First-principles data

CDy2O5 [Cmcm] / HSE (remark: 4f levels left out) / calculated band gap 6.0 eV
CaSnTeO6 [P312] / HSE / calculated band gap 4.6 eV
AsInSi [Imm2] / r²SCAN+rVV10 / calculated band gap 0.8 eV
perovskite HoO3Sc / HSE (remark: 4f levels left out) / calculated band gap 6.4 eV; vs observed: HoO3Sc (Pnma): band gap 5.95 eV (film, ellipsometry)
Mg6O8Ti [Fm-3m] / HSE / calculated band gap 5.5 eV
HgMg3Te4 [P-43m] / r²SCAN+rVV10 / calculated band gap 1.6 eV
body-centered tetragonal In / r²SCAN / calculated band gap 0.0 eV; vs observed: band gap 0 eV (a metal, no gap)
NTa3Zn2 [P4132] / r²SCAN / calculated band gap 0.0 eV
HfN3Sc2 [Immm] / r²SCAN / calculated band gap 0.0 eV
cristobalite-type AsBO4 / HSE / calculated band gap 6.8 eV
α-O8V2Zn3 / r²SCANh / calculated band gap 4.0 eV; vs observed: band gap 2.96 eV (powder, UV-vis absorption edge with integrating sphere)
O5Pb3Ti [P21] / HSE / calculated band gap 3.5 eV
NTc2 [P63/mmc] / r²SCAN / calculated band gap 0.0 eV
BiCuP2Se6 [P-31c] / HSE / calculated band gap 1.7 eV; vs observed: band gap 1.2 eV (powder, 295 K, diffuse reflectance)
La4PtTe3 [Cmmm] / HSE / calculated band gap 0.0 eV
MoO6RbSb [Imma] / DD-RSH-CAM with spin-orbit coupling / calculated band gap 4.5 eV
BaBiFMn [P4/nmm] / HSE / calculated band gap 1.4 eV
LaMgNbO6Sr [Pc] / HSE / calculated band gap 5.2 eV
BeCsDyTe3 [Cmcm] / HSE (remark: 4f levels left out) / calculated band gap 1.9 eV
MgNa2O4Si [Pc] / HSE / calculated band gap 5.6 eV
AlInN2 [Pna21] / DD-RSH-CAM with spin-orbit coupling / calculated band gap 3.2 eV; vs observed: Al0.5In0.5N (alloy, wurtzite, P63mc): optical gap 2.56 eV (film, sputtered on sapphire, degenerate n-type 10^20-10^21 cm-3, Burstein-Moss shifted)
BErNiRh2 [P4/mmm] / r²SCAN (remark: 4f levels left out) / calculated band gap 0.0 eV
cubic Rb2S / HSEsol / calculated band gap 2.9 eV
Al2FeLi3O6 [C2/m] / HSE / calculated band gap 3.8 eV